Simulation summary

Q: What does PBEsol give for Sn3GeSi2 (I-4m2) (remark: doubtful: it relaxed to a cell whose proportions differ from the given one's by over 8%)?
A: The volume is 27 Å³/atom.

Q: What does PET-OMat-S (machine-learned potential) give for CoPt2Cu4 (Immm)?
A: The volume is 13 Å³/atom.

Q: What does r²SCAN give for TiPt8 (I4/mmm)?
A: The volume is 15 Å³/atom.
Measurements on TiPt8 (I4/mmm) find a volume of 14.96 Å³/atom (diffraction).

Q: What does PBEsol give for Sn2CoFeLa2N2 (P-4m2, #115)?
A: The volume is 18 Å³/atom.